{"compound": "MoV₂TaC₄ (molybdenum vanadium tantalum carbide)", "space_group": "R3m", "method": "DFT (PBEsol)", "computed electronic band gap [eV]": 0.00}
{"compound": "Cs₂SrF₄ (cesium strontium fluoride)", "space_group": "I4/mmm", "method": "HISS+SOC", "computed electronic band gap [eV]": 8.61}
{"compound": "Ag₂TeI₄", "space_group": "I4/m", "method": "hybrid DFT (HSE06)", "computed electronic band gap [eV]": 2.37}
{"compound": "intermetallic BaSr₂Zn", "space_group": "P4mm", "method": "OFR2", "computed electronic band gap [eV]": 0.00}
{"compound": "AgAl3", "space_group": "C2/c", "system": "on the lattice of CuAl3", "method": "HISS", "computed electronic band gap [eV]": 0.00}
{"compound": "SrBrCl", "space_group": "P4/nmm", "system": "1/1 superlattice", "method": "WC", "computed electronic band gap [eV]": 4.16}
{"compound": "YNiSb", "space_group": "P63/mmc", "method": "hybrid DFT (HSE06)", "computed electronic band gap [eV]": 0.00}
{"compound": "intermetallic Ni₂PtAl₃", "space_group": "Cmmm", "system": "lattice parameters set to Ni₂CuAl₃ values", "method": "DFT (r2SCAN)", "computed electronic band gap [eV]": 0.00}
{"compound": "Au3TaSSe3", "space_group": "R3m", "system": "on the lattice of Ag3TaSSe3", "method": "DD-PBE0", "computed electronic band gap [eV]": 1.10}
{"compound": "CrSe₂ (chromium selenide)", "space_group": "Cmcm", "expt.": "CrSe2 (1H (trigonal prismatic) monolayer, P63/mmc): band gap 0.75 eV (monolayer, film, nanostructure, scanning tunneling spectroscopy)", "method": "HSEsol", "remark": "doubtful: a missing or small moment may come from starting with too little spin, or none", "computed electronic band gap [eV]": 0.88}
{"compound": "K₄HClBr₂", "space_group": "P2/m", "system": "(001) biaxial strain, ε = +2.25%", "method": "hybrid DFT (HSE06)", "computed electronic band gap [eV]": 4.72}
{"compound": "BaMg2PAs", "space_group": "P3m1", "method": "evGW0@r2SCAN", "computed electronic band gap [eV]": 1.94}
{"compound": "sphalerite (ZnS)", "expt.": "band gap 3.6 eV (sphalerite)", "method": "ωB97X", "computed electronic band gap [eV]": 7.95}
{"compound": "SrCaTi₂N₄ (strontium calcium titanium nitride)", "space_group": "P4mm", "method": "DD-RSH-CAM", "computed electronic band gap [eV]": 2.18}
{"compound": "AgRhSe₂ (silver rhodium selenide)", "space_group": "R3m", "method": "TASK", "computed electronic band gap [eV]": 0.65}
{"compound": "BaMg₂Se₂S", "space_group": "Imm2", "method": "GW (G₀W₀@r2SCAN)", "computed electronic band gap [eV]": 3.13}
{"compound": "Cd₂ZnSSe₂", "space_group": "Imm2", "method": "r2SCAN+SOC", "computed electronic band gap [eV]": 1.20}
{"compound": "Sr₃Ag₂Mg₂P₄ (strontium silver magnesium phosphide)", "space_group": "P3̄m1", "system": "(101̄0) biaxial strain, ε = +2%", "method": "hybrid DFT (HSE06)", "computed electronic band gap [eV]": 0.70}
{"compound": "CuInAl₃GaS₈", "space_group": "R3m", "method": "hybrid DFT (HSE06)", "computed electronic band gap [eV]": 1.87}
{"compound": "SiGe", "space_group": "C2/m", "system": "at 2 GPa", "expt.": "Si0.5Ge0.5 (alloy, amorphous): optical gap 1.45 eV (film, hydrogenated a-Si,Ge:H, about 50 at.% Ge, glow discharge, Tauc plot)", "method": "LAK", "computed electronic band gap [eV]": 1.06}
{"compound": "HfSe₃ (hafnium selenide)", "space_group": "P2₁/m", "system": "uniaxially strained by -1.5% along [010]", "expt.": "unstrained HfSe3 (ZrSe3 type, P21/m): optical gap 1.02 eV (diffuse reflectance spectroscopy)", "method": "HSE06+D3(BJ)", "computed electronic band gap [eV]": 0.43}
{"compound": "SrZn2O3", "space_group": "Immm", "system": "-3% biaxial strain in the (001) plane", "method": "RS-DDH", "computed electronic band gap [eV]": 3.32}
{"compound": "Ga3AlP3As", "space_group": "Cm", "method": "HSE12", "computed electronic band gap [eV]": 2.34}
{"compound": "YScGe₂O₇", "space_group": "C2", "system": "-2.4% (001) biaxial strain, out-of-plane dimension fixed", "method": "mBEEF", "computed electronic band gap [eV]": 5.20}
{"compound": "Sn₂ZrS₃Te₃", "space_group": "P3m1", "method": "hybrid DFT (HSE06)", "computed electronic band gap [eV]": 0.00}
{"compound": "Mg5ZnO6", "space_group": "P-6m2", "system": "+2% biaxial strain in the (11-20) plane, other dimensions held", "method": "DD-r2SCANH", "computed electronic band gap [eV]": 5.77}
{"compound": "Pd2InGaSn2", "space_group": "P-4m2", "method": "hybrid DFT (HSE06)", "computed electronic band gap [eV]": 0.00}
{"compound": "Sr₂CuO₃ (strontium copper oxide)", "space_group": "Immm", "system": "+2.4% (001) biaxial strain, out-of-plane dimension fixed", "expt.": "unstrained Sr2CuO3 (single-chain cuprate, Immm): band gap 1.5 eV", "method": "LAK", "computed electronic band gap [eV]": 0.00}
{"compound": "intermetallic KSrPdAg", "space_group": "Amm2", "method": "hybrid DFT (HSE06)", "computed electronic band gap [eV]": 0.00}
{"compound": "intermetallic PdAuIn₂", "space_group": "P4/mmm", "system": "lattice parameters set to PdNiIn₂ values", "method": "MS2", "computed electronic band gap [eV]": 0.00}
{"compound": "Cl", "space_group": "Fmmm", "system": "P = 2 GPa", "method": "DFT (LDA)", "computed electronic band gap [eV]": 0.00}
{"compound": "intermetallic V₂Cu", "space_group": "Fmmm", "system": "lattice parameters set to V₂Pd values", "method": "DFT (PBEsol)", "computed electronic band gap [eV]": 0.00}